Simulation summary

We ran DFT-HSE06 on CoSn₈ (10-10) [No. 189] (20.8 Å film) and found that its computed E_g is 0.00 eV.
We ran DFT-r2SCAN on Sc₄CS₃ [No. 139] and found that its atomic volume is 16.6 Å3/atom.
When AgAlTe2 (I-42d) is measured, the volume is 29.31 Å³/atom (diffraction). We ran DFT-PBEsol on silver aluminium telluride [No. 122] and found that its atomic volume is 29.9 Å3/atom.
When IrPt₃Sb₈ (0001) [No. 148] (11.2 Å film) is calculated with DFT (LDA) (remark: doubtful), the DOS near E_F (about ±0.2 eV) is 0.486 states/eV per atom.
When In₂SnGeO₇ [No. 8] is calculated with DFT-HSE06, the mixing energy relative to In₂Ge₂O₇ and In₂Sn₂O₇ in the C2/m structure is -6.571 meV atom⁻¹.
We ran DFT-HSE06 on a (11-20)-oriented film of BaSrCuGe (about 9 Å thick (on the ordered crystal's own axes), with Li for the outermost Ba) (remark: doubtful) and found that its workfunction is 3.14 eV.
When undoped ZrO2 (tetragonal, P42/nmc) is measured, the band gap is 5.8 eV. When Ag substituting for Zr in ZrO2 [P42/nmc] (25% Ag) is calculated with DFT-HSE06, the computed max. energy gap near E_F is 2.631 eV and the computed energy separation between the highest filled and lowest empty states is 0.000 eV.
We ran WC on CoNiInSb (100) [No. 4] (9.7 Å film) and found that its workfunction is 4.29 eV.
We ran DFT-HSE06 on the (100) surface of Ca2MgNi2 [Immm] (6.2 Å film) and found that its workfunction is 3.25 eV.
We ran GW (G0W0@r2SCAN) on potassium hexafluoroiridate(IV) [No. 164] (remark: doubtful) and found that its computed max. energy gap near E_F is 3.332 eV.
We ran r2SCAN+D3(BJ) on a neutral Zr interstitial (Zrᵢ) in Zr₃TaSe₇Te [No. 8] (36-atom cell, from the pure elements) and found that its E_f is -2.01 eV.
We ran DFT-r2SCAN on Lu at the Bi position (Lu_Bi) in Ba₂BiTaO₆ [No. 148] (1 in 4) and found that its a-axis lattice constant is 6.044 Å, its lattice parameter c is 14.69 Å, its doped-site bond distance d_avg, averaged over the 6 nearest neighbours is 2.240 Å and its volumetric strain based on volume per atom is -1.804 %.
When HfPd₃ (0001) [No. 166] (11.5 Å film) is calculated with DFT-HSE06 (remark: doubtful: it includes the strain energy of another functional's geometry), the E_surf is 1.59 J m-2.
We ran MACE-MPA-0 (machine-learned potential) on Ta₄NbW [No. 123] and found that its atomic volume is 17.9 Å3/atom.
We ran DFT-r2SCAN on bismuth niobate (110) [No. 36] (3.8 Å film) and found that its mean nearest-neighbour distance is 1.952 Å, its film thickness t from the outermost nuclear positions is 3.738 Å and its shortest nearest-neighbor distance is 1.732 Å.
When V₂CdBr₆ [No. 12] is calculated with SevenNet-l3i5+D3(BJ) (machine-learned potential) (remark: not the ground state), the min. optical phonon freq. at Γ (imag. as negative) is 38.24 cm^-1.